Calculated properties

TaPd<sub>2</sub>Al (Cmmm) | OFR2 | V/N 14.9 Å3/atom
Nb<sub>4</sub>CP<sub>2</sub>N (P-3m1) | vdW-DF3-opt2 | V/N 13.5 Å3/atom
ZnSnSeO<sub>6</sub> (P312) | DFT-LDA | V/N 10.6 Å3/atom
Cs<sub>3</sub>RbTeHI (I4mm) | r²SCAN | V/N 46.6 Å3/atom
CaIr2Ge2 (I4/mmm) | MACE-MPA-0 (machine-learned potential) | V/N 18.3 Å3/atom
Sc4Au6LiCu (I4mm) | SevenNet-0 (machine-learned potential) | V/N 18.2 Å3/atom
TaP (tantalum phosphide) (I4<sub>1</sub>md), biaxially strained by +1.6% in the (001) plane | r2SCAN+SOC | V/N 16.0 Å3/atom
CuHg<sub>2</sub>GaS<sub>4</sub> (I-42m) | DFT-LDA | V/N 21.1 Å3/atom
Ge<sub>2</sub>Sb<sub>2</sub>S<sub>2</sub>Te<sub>3</sub> (R3m) | rev-vdW-DF2 | V/N 28.6 Å3/atom
MgZn<sub>2</sub>Te<sub>3</sub> (P3m1) | GGA-PBEsol | V/N 29.6 Å3/atom
Hf<sub>2</sub>MoAg (P4/mmm) | vdW-DF3-opt1 | V/N 18.5 Å3/atom
Ba<sub>5</sub>Sb<sub>2</sub>OSe (P4/mmm) | GGA-PBEsol | V/N 35.8 Å3/atom
rhombohedral barium bismuthate, -0.8% uniaxial strain parallel to [0001] | HSE | V/N 16.4 Å3/atom; vs experimental value: unstrained BaBiO3 (R-3): volume = 16.52 Å³/atom (diffraction)
ZrSe<sub>2</sub> (zirconium diselenide) (R-3m) | PET-OMat-S+D3(BJ) (machine-learned potential) | V/N 25.1 Å3/atom
MgAgGaSe<sub>2</sub>S (P1) | r2SCAN+D3(BJ) | V/N 23.8 Å3/atom
Nb<sub>4</sub>ZnSiC<sub>2</sub> (P-6m2) | SevenNet-0 (machine-learned potential) | V/N 14.6 Å3/atom